Sr3Zn3SeTeS4 (C2, no. 5) by DFT-PBEsol → electron band mass 0.18 m0
americium disulfide (P21/m, no. 11) by DFT-PBEsol (remark: not the ground state) → mass per unit volume 8.853 g/cm3, nearest-neighbor distance averaged over all atoms 2.762 angstrom, unit-cell parameter a 3.843 angstrom, unit cell dimension b 3.837 angstrom, lattice constant c 7.815 angstrom, conventional unit-cell parameter β 90.76 °
Co2MnAl4 (I4mm, no. 107) by DFT-PBEsol (remark: not the ground state; doubtful) → cell volume per atom 13 Å3/atom
InGaMgS4 (R3m, no. 160) by DFT-PBEsol (remark: without LO-TO splitting) → highest-frequency Γ mode without LO–TO splitting 385 cm⁻¹
TiSnPtS6 (R3, no. 146), -1% biaxial strain parallel to (0001) by r2SCAN+D3(BJ) → electron band mass 1.25 m0
Y5AuIn4 (P4/mmm, no. 123) by DFT-r2SCAN → mass per unit volume 7.077 g/cm3, nearest-neighbor distance averaged over all atoms 3.216 angstrom, unit-cell parameter a 3.579 angstrom, lattice constant c 20.16 angstrom, mean Au-site bond distance (CN = 8) 3.083 angstrom
Mo2GaC MAX phase (P63/mmc), -2.4% uniaxial strain along [0001] by LDA+SOC → density of electronic states g(E) within roughly 0.2 eV on either side of the Fermi level 0.581 states/eV per atom
TeAsI (P21/m, no. 11) by MACE-MPA-0+D3(BJ) (machine-learned potential) → cell volume per atom 32 Å3/atom
copper(I) tetrabromoaluminate (I-4, no. 82) by AM05 → elastic constant C33 18.03 GPa, elastic constant C44 10.02 GPa, Poisson's ratio (Hill) 0.199, vL (polycrystal) 2.083 km/s, transverse sound velocity vt of the polycrystalline aggregate 1.277 km/s, θD from the mean sound velocity 134.9 K
Pd7AuIn4 (P-6m2), on the lattice of Ni7AuIn4 by DFT-r2SCAN → nearest-neighbor distance averaged over all atoms 2.556 angstrom, average distance from the Pd site to the atoms in its nearest-neighbour shell 2.777 angstrom
La2Ir3RhGe4 (P-4m2, no. 115) by DFT (LDA) → formation energy from the elements -0.8 eV per atom
Ta2TiGe3C6 (P3m1, no. 156) by MACE-MPA-0 (machine-learned potential) → elastic constant C44 47.34 GPa, Poisson's ratio (Hill) 0.328, vL (polycrystal) 5.960 km/s, transverse sound velocity vt of the polycrystalline aggregate 3.014 km/s, θD from the mean sound velocity 428.6 K
Pb6CdS7 (I4/mmm, no. 139) by PET-OMat-S (machine-learned potential) → formation energy from the elements -0.5 eV per atom
scheelite-type BaWO4 (I41/a) by TPSS → calculated band gap 5.0 eV
thallium(I) arsenate (P-43n, no. 218) by DFT-HSE06 → calculated smallest direct gap 2.394 eV
MgAg2SnTe4 (Fmm2, no. 42) by PET-MAD-S 1.6+D3(BJ) (machine-learned potential) → energy relative to the I-4 ordering 3.446 meV atom⁻¹
BaPd2As2 (C2/m, no. 12), at 3 GPa by optPBE-vdW → cell volume per atom 21 Å3/atom
Zr2TlN MAX phase by DFT-r2SCAN → formation energy from the elements -1.1 eV per atom
Cd2ZnS2Se (P3m1, no. 156) by DFT (LDA) → mh* (harmonic average over directions) 0.265 m0
Ti3Ru2Mg3 (P-62m) by MACE-MPA-0 (machine-learned potential) → bulk modulus K 96 GPa
NaPb2GaO4 (I-42m, no. 121) by DFT-PBEsol (remark: without LO-TO splitting) → highest-frequency Γ mode without LO–TO splitting 582 cm⁻¹
RbFeCl3 (Pm-3m) by MS1 → density of electronic states g(E) within roughly 0.4 eV on either side of the Fermi level 0.836 states/eV per atom, maximum local spin moment 3.558 μ_B; vs experiment: RbFeCl3 (P63/mmc): ordered moment = 2 μB (for Fe, 1.6 K, neutron powder diffraction)
Hf3GeN2 (P63/mmc) by sX-LDA → calculated band gap 0.0 eV
Pd6IrPt (P4/mmm, no. 123) by DFT-r2SCAN (remark: doubtful) → mass per unit volume 14.32 g/cm3